Computed values

ordered In0.5Al0.5P in Pna2_1 | r²SCAN | computed energy band gap: 2.12 eV; vs experiment: In0.5Al0.5P (alloy, F-43m): smallest direct gap = 2.69 eV (film, 5 K)
CsAcCdTe3 in Cmcm | GGA-PBE | atomic volume: 43.9 Å^3/atom
BaMnSn in P4/nmm | HSE | computed energy band gap: 0.00 eV
ordered Hf0.5Ti0.5S in P-6m2 | r²SCAN | atomic volume: 16.0 Å^3/atom
KHgP in P-6m2 | r²SCAN | magnetic moment per atom: 0.00 μ_B/atom
MgGaBiTe in Pmm2 | r²SCAN+rVV10 (remark: the crystal is unstable) | ΔE_rxn for Te(s) release: 1.4 eV per Te atom
CsCrMo2O8 in P-3m1 | r²SCAN | atomic volume: 18.6 Å^3/atom
Ba2Rh4CdGa in P-3m1 | r²SCAN+rVV10 | magnetic moment per atom: 0.00 μ_B/atom
ThSnAs2 in P4/mmm | GGA-PBE | E_f: -0.68 eV atom⁻¹
2H delafossite AuAlO2 | r²SCAN+rVV10 | E_f: -2.12 eV atom⁻¹
BiTeI in P3m1 | r²SCAN+rVV10 | magnetic moment per atom: 0.00 μ_B/atom
cubic Cs2NaAlF6 in Fm-3m | GGA-PBE | modulus of elasticity in shear: 14.4 GPa | elastic modulus: 38 GPa
CsNbBr6 in R-3m | HSEsol | computed energy band gap: 2.19 eV
CaMgZnN2 in P3m1 | r²SCAN | E_f: -0.79 eV atom⁻¹
MgOsGe2 in P4_2/mnm | r²SCAN | E_f: -0.03 eV atom⁻¹
Ba2AuBi in Fm-3m | r²SCAN | density ρ: 7.76 g cm⁻³ | energy relative to the most stable decomposition products: 6 meV per atom | energy of cohesion: 3.48 eV atom⁻¹
K2(NH3)H2 in Amm2 | GGA-PBE | E_f: -0.24 eV atom⁻¹
Rb3Mn2F7 in I4/mmm | r²SCAN+U | modulus of elasticity in shear: 23 GPa | elastic modulus: 61 GPa
Ni4PdPt in Amm2 | r²SCAN | magnetic moment per atom: 0.67 μ_B/atom
Li2CaSnS4 in I-42m | r²SCAN+rVV10 | density ρ: 2.97 g cm⁻³ | energy relative to the most stable decomposition products: 46 meV per atom | energy of cohesion: 4.03 eV atom⁻¹
vacancy-ordered double perovskite Cs2PtCl6 in Fm-3m | HSE | computed smallest valence-to-conduction band separation at the same k-point: 3.31 eV; vs experiment: optical gap = 2.16 eV (powder)
RbLiZrF6 in P4/nmm | r²SCAN | atomic volume: 16.0 Å^3/atom
Gd3PbN in Pm-3m | r²SCAN | density ρ: 9.94 g cm⁻³ | energy of cohesion: 5.00 eV atom⁻¹ | N(E_F): 0.47 per eV per atom
Cu2ZnI4 in I-4 | r²SCAN+rVV10 | density ρ: 5.50 g cm⁻³ | energy relative to the most stable decomposition products: 12 meV per atom | energy of cohesion: 2.64 eV atom⁻¹